Computed values

With HSEsol, we obtain for BaGe3S4 in Cmmm a calculated lowest direct band-gap energy E_dir of 0.965 eV.
With HSE06@PBE, we obtain for ordered Hf0.5Zr0.5O2 in I41/a (-1% equibiaxial strain in (001)) a calculated lowest direct band-gap energy E_dir of 6.330 eV.
Calculations on C6H3F3 in C2/c (under an applied pressure of 3 GPa) with r²SCAN+D3(BJ)-ATM yield a calculated lowest direct band-gap energy E_dir of 4.642 eV.
Calculations on C6H10Br2HgN2S4 in P-1 with DD-PBE0 yield a calculated lowest direct band-gap energy E_dir of 5.197 eV.
Calculations on ordered In0.75Ga0.25As0.5Sb0.5 in Pmm2 (+3% equibiaxial strain in (001)) with M05 yield a calculated lowest direct band-gap energy E_dir of 0.790 eV.
Calculations on potassium hexafluorophosphate in R-3 (shear strain of +1.8% between the [0001] and [11-20] directions) with HISS (remark: doubtful: the cell may not be fully relaxed) yield a calculated lowest direct band-gap energy E_dir of 11.42 eV and an orientationally averaged effective hole mass (harmonic average) of 5.865 mₑ.
With DFT (PBEsol), we obtain for SnSi4 in I-4m2 (-2% biaxial strain in the (001) plane) (remark: doubtful: the gap is so narrow that the bands may be crossed or inverted) a calculated lowest direct band-gap energy E_dir of 0.156 eV.
With rev-vdW-DF2, we obtain for In2ZrI6 (indium zirconium iodide) in P-31m (under an applied pressure of 3 GPa) a calculated lowest direct band-gap energy E_dir of 0.441 eV.
With evGW0@r²SCAN, we obtain for InO3Sb in Pnma (shear strain of +2.4% between the [010] and [001] directions) a calculated lowest direct band-gap energy E_dir of 3.219 eV.
With hybrid DFT (HSE06), we obtain for Cu2ZnSnSe2Te2 in C2 (+1.5% uniaxial strain along [001]) a calculated lowest direct band-gap energy E_dir of 0.559 eV.
In the lab, unstrained FeSi2 (β, Cmce) shows a smallest direct gap of 0.85 eV (298 K, optical measurements). With WC, we obtain for iron disilicide in Cmce (-3% equibiaxial strain in (010)) a calculated lowest direct band-gap energy E_dir of 0.930 eV.
When Ba2BiTaO6 (R-3) is measured, the band gap is 3.2 eV (film, 40 nm, optical absorption). With PBE0, we obtain for Ba2BiTaO6 (barium bismuth tantalum oxide) in C2/m (-4.5% axial strain along [010] at fixed cross-section) a calculated lowest direct band-gap energy E_dir of 3.995 eV.
With HSE06+D3(BJ), we obtain for C4H12F4O2S2Sn2 in P-1 a calculated lowest direct band-gap energy E_dir of 5.487 eV.
With GLLB-SC, we obtain for In2Al2PAs3 in Cmm2 (+3% biaxial strain in the (001) plane, other dimensions held) a calculated lowest direct band-gap energy E_dir of 1.384 eV.
With hybrid DFT (HSE06), we obtain for Na3AuTe2 (sodium gold telluride) in I4132 (cell parameters taken from Ag3AuTe2) a calculated lowest direct band-gap energy E_dir of 2.556 eV.
With DFT-LDA, we obtain for ScBiS3 (scandium bismuth sulfide) in R3c (-1% equibiaxial strain in (0001)) a calculated lowest direct band-gap energy E_dir of 1.455 eV.
Calculations on a sheet of Sn2SeTe (+2.4% biaxial strain in its plane) with GW (G0W0 from r²SCAN) yield a calculated lowest direct band-gap energy E_dir of 1.287 eV.
In the lab, SiO2 (P42/mnm) shows an optical gap of 8.75 eV (single crystal, 290 K, optical absorption threshold). Calculations on SiO2 in C2/m with GW (G0W0 from r²SCAN) yield a calculated lowest direct band-gap energy E_dir of 9.107 eV.
With hybrid DFT (HSE06), we obtain for CdGeMg2O4 in Pmm2 (on the lattice of CdSnMg2O4) a calculated lowest direct band-gap energy E_dir of 2.182 eV and a median optical transition energy of 6.116 eV.
With HSE06+D3, we obtain for ScTaS4 in P2/m (+2.4% biaxial strain in the (100) plane) a calculated lowest direct band-gap energy E_dir of 1.038 eV, a strain energy per atom of 11.76 meV atom⁻¹ and a direction-averaged in-plane stress σ_ip (positive for tension) of 3.612 GPa.
Calculations on Ag4F2Se in I4/mmm with M06-SX yield a calculated lowest direct band-gap energy E_dir of 3.347 eV.
With hybrid DFT (HSE06), we obtain for ordered K0.25Cs0.75I in Cmmm (cell parameters taken from KTl3I4) a calculated lowest direct band-gap energy E_dir of 5.086 eV.
With hybrid DFT (HSE06), we obtain for As2OSr4 in I4mm a calculated lowest direct band-gap energy E_dir of 1.894 eV.
Calculations on the Rb-K-Cd-Bi compound Rb2K2CdBi2 in R-3m with SCAN yield a calculated lowest direct band-gap energy E_dir of 0.639 eV.
Calculations on C4HN5 in P21/c with r²SCAN+rVV10 yield a calculated lowest direct band-gap energy E_dir of 4.184 eV.
Calculations on As2SeTe2 in R-3m (cell parameters taken from Sc2SeTe2) with hybrid DFT (HSE06) yield a calculated lowest direct band-gap energy E_dir of 0.902 eV.
With DFT-LDA, we obtain for KSrP (potassium strontium phosphide) in P4/nmm a calculated lowest direct band-gap energy E_dir of 1.158 eV.
With HSE06+D3, we obtain for InSiTe3 in P-31m (-0.5% biaxial strain in the (0001) plane) a calculated lowest direct band-gap energy E_dir of 1.311 eV, a strain energy per atom of 0.495 meV atom⁻¹ and a direction-averaged in-plane stress σ_ip (positive for tension) of -0.502 GPa.
With DFT (r2SCAN), we obtain for SrCu2TiS4 (strontium copper titanium sulfide) in I222 (under an applied pressure of 3 GPa) a calculated lowest direct band-gap energy E_dir of 0.309 eV.
With TASK, we obtain for Cs2NiBi2 in Cmcm (on the lattice of Cs2PdBi2) a calculated lowest direct band-gap energy E_dir of 0.915 eV.
With WC, we obtain for ordered Cd0.25Hg0.5Zn0.25Te in I-4 (+1.6% equibiaxial strain in (001)) (remark: doubtful: the gap is so narrow that the bands may be crossed or inverted) a calculated lowest direct band-gap energy E_dir of 0.065 eV.
With r²SCAN+D4, we obtain for C7H7NO2S4 in P21/c (under an applied pressure of 1 GPa) a calculated lowest direct band-gap energy E_dir of 1.504 eV.